Computed values

Formula; Symmetry; Case; experiment; Theory; Remark; Mean atomic volume [A^3/atom]
MoHfSi₂C₄; P3m1; -; -; MACE-MPA-0 (machine-learned potential); doubtful: it relaxed to a cell whose proportions differ from the given one's by over 8%; 12.3
TaLiF₆; P4₂/mcm; -; -; hybrid DFT (HSE06); -; 12.5
Ga₃In₃P₂As₄; P3m1; -; -; SCAN; -; 24.6
USrBa₂O₆; R-3; -; -; DFT (r2SCAN); -; 17.4
Fe4CoNi15; P4/mmm; at 6 GPa; -; DFT (PBEsol); -; 10.3
orthorhombic tridymite (SiO₂); C222₁; -; volume = 15.08 Å³/atom (diffraction); Tersoff (force field); -; 15.7
Ni₃VSe₄; P-42m; (001) plane strained biaxially by +2%; -; DFT (r2SCAN); -; 19.7
PdNiHf₈; P4/mmm; -; -; DFT (PBEsol); -; 19.5
β-V₂Mn₂O₇; C2/m; (001) plane strained biaxially by -0.8%; unstrained V2Mn2O7 (C2/m): volume = 12.85 Å³/atom (diffraction); DFT (PBEsol); doubtful: it relaxed to a cell whose proportions differ from the given one's by over 8%; 11.9
Zr4SSe6Te; Cm; -; -; rev-vdW-DF2; -; 25.7
Pt3Ni2CuAl6; Cmmm; -2.25% biaxial strain in the (001) plane; -; DFT (r2SCAN); -; 13.3
Zn₄CoRu₃La₂; P-4m2; -; -; DFT (PBEsol); -; 17.7
Pb₃Ag₇; C2/m; P = 5 GPa; -; DFT (PBEsol); -; 18.9
D019 WIr3; P63/mmc; +1.6% biaxial strain in the (11-20) plane; unstrained WIr3 (P63/mmc): volume = 14.35 Å³/atom (diffraction); MACE-MPA-0 (machine-learned potential); -; 15.0
C₅H₄N₂O₂; P2₁/m; -; volume = 10.17 Å³/atom (293 K, diffraction); r2SCAN+D3(BJ); -; 9.5
Mn2B; I4/mcm; at 4 GPa; Mn2B (I4/mcm) at ambient pressure: volume = 9.29 Å³/atom (diffraction); DFT (PBEsol); -; 8.4
Zn₂NiCo₁₁Ru₂; I4/mmm; (001) plane strained biaxially by +1%; -; DFT (PBEsol); -; 11.0
Ba3CaTi4O10; I4/mmm; -; -; MACE-MPA-0 (machine-learned potential); -; 14.6
Mn2AuSnS4; I-42m; -; -; DFT (PBEsol); -; 21.7
Ti₃V₂Si₄; P2₁/c; -; -; DFT (PBEsol); -; 14.1
Ge₄Se₃Te; Pm; -; -; optPBE-vdW; -; 26.7
GaGeBi₂; Fm-3m; -; -; HSE12s+SOC; -; 25.9
AlCr₂Ta₂C₃; P6₃/mmc; -; -; PET-OMat-S (machine-learned potential); -; 11.5
CuLaO₃; Pm-3m; P = 16 GPa; CuLaO3 (P4/mmm) at ambient pressure: volume = 11.59 Å³/atom (diffraction); PET-OMat-S (machine-learned potential); -; 10.7
Mn2Ta5; I4/mmm; -; -; DFT (PBEsol); -; 15.6
C10H9NO2; P21; -; volume = 9.85 Å³/atom (294 K, diffraction); PET-OMAD-S+D3(BJ) (machine-learned potential); -; 9.3
C₃₁H₁₉N₃; Cc; P = 1.5 GPa; C31H19N3 (Cc) at ambient pressure: volume = 10.31 Å³/atom (102 K, diffraction); r2SCAN+D3(BJ); -; 9.0
Si; C2/m; -; Si (Fd-3m): volume = 20.02 Å³/atom (298 K, diffraction); DFT (LDA); -; 20.3
Ba2Cu2PAs; P-6m2; +1.5% biaxial strain in the (10-10) plane; -; DFT (r2SCAN); -; 24.8
Cr₇Nb₆; R-3m; -; -; SevenNet-0 (machine-learned potential); -; 14.9
Zr4TiC2Se; P-6m2; -; -; DFT (r2SCAN); -; 17.1
SnPb₂STeSe; Cm; -; -; r2SCANh; -; 30.2